formula, symmetry, case, method, remark, result, measured
Ba1 In2 Sr1 Zn2, "P-3m1, No. 164", -, HSE06, -, calculated band-gap energy 0.00 eV, -
Al2 S2 Te1, "I4_1md, No. 109", -, PBEsol, -, mean high-frequency relative permittivity 5.954; polarization-averaged long-wavelength refractive index 2.440; Δn (n_e − n_o) -0.060, -
Ga3 In5 Sb8, "R3m, No. 160", -, r2SCAN, -, E_f -0.22 eV atom⁻¹, -
Y2IrPdC, P4/mmm, -, MS0, -, V/N 18.8 Å³ per atom, -
Ge1 Sn4 Te5, "I4, No. 79", -, PBEsol, doubtful: the gap is so narrow that the bands may be inverted, harmonic mean of the directional hole effective masses 0.145 m0, -
Sn5 Sr1, "P6/mmm, No. 191", -, PBEsol, -, bulk modulus B_0 45 GPa, -
Ga4P2AsSb, Pmm2, -, PBEsol+D3(BJ)-ATM+SOC, -, V/N 22.1 Å³ per atom, -
In1 Mn1, "P6/mmm, No. 191", uniaxially strained by -1% along [11-20], PBEsol, -, V/N 18.8 Å³ per atom, -
B4 V1 Zr1, "P6/mmm, No. 191", periodic 1/1 multilayer, rMS-RPBEl, -, V/N 9.1 Å³ per atom, -
Cl1 Ir1 Te1, "P3m1, No. 156", -, rev-vdW-DF2, -, harmonic mean of the directional hole effective masses 0.873 m0; G_H 21.14 GPa; E_Hill 53.69 GPa; C11 119.4 GPa; C12 41.98 GPa, -
Cl6 W1, "R-3, No. 148", -, HSE06+D3, -, calculated minimum direct band gap 2.868 eV, -
Cl1 Li1 Na2 O1, "P4/mmm, No. 123", -, r2SCAN, -, calculated band-gap energy 3.72 eV, -
2H-SnS2, -, strained +3.6% in shear between [0001] and [11-20], PBEsol on HSE06 bands + spin-orbit coupling, -, directionally averaged electron mobility at 300 K 53.04 cm²/Vs, unstrained SnS2 (P-3m1): electron mobility = 50 cm²/(V s) (single crystal)
K1 Na1 Si2 Tl2, "P4mm, No. 99", -, PBEsol, -, frequency of the lowest Γ-point optical mode (negative values denote imaginary frequencies) 57.53 cm⁻¹, -
Au1 Rb1 S2, "Pmmm, No. 47", -, r2SCAN, -, E_f -0.69 eV atom⁻¹, -
tungstenite (WS2), "P6_3/mmc, No. 194", -, HSE06, -, calculated band-gap energy 1.57 eV, band gap = 1.35 eV (2H)
Co2 Ti3 Zn1, "P4/mmm, No. 123", -, LDA, -, mean density of states in a window of roughly ±0.2 eV centred on E_F 1.013 states/eV per atom, -
Al1 Mo3 Nb3 Pt1, "R3, No. 146", -, MACE-MPA-0 (machine-learned potential), -, frequency of the lowest Γ-point optical mode (negative values denote imaginary frequencies) 76.15 cm⁻¹, -
KNaTeCl6, P312, -, PBEsol, -, mean high-frequency relative permittivity 2.991; polarization-averaged long-wavelength refractive index 1.729; Δn (n_e − n_o) -0.059, -
Au2 Sb1 Se1, "Cm, No. 8", -, r2SCAN, -, V/N 22.0 Å³ per atom, -
Al3 Co1 Ge2 Sc3, "P-62m, No. 189", (10-10) in-plane biaxial strain of +1%, PBEsol+DMFT, -, maximum long-time d-shell magnetic moment in the paramagnetic phase 0.085 Bohr magnetons; instantaneous d-shell moment (maximum over sites) 1.378 Bohr magnetons; quasiparticle mass enhancement 1.070, -
ScAuZn2, Fm-3m, -, vdW-DF3-opt1, -, mean density of states in a window of roughly ±0.2 eV centred on E_F 0.308 states/eV per atom; Fermi velocity averaged over the Fermi surface 6.581 10⁵ m/s, -
Ag2 Ru1 Sc3, "P4/mmm, No. 123", -, HSE06, without LO-TO splitting, highest-frequency Γ mode without LO–TO splitting 307 cm⁻¹, -
Al1 Cu2 Pt2, "I4/mmm, No. 139", -, MS0, doubtful: it includes the strain energy of another functional's geometry, E_f -0.59 eV atom⁻¹, -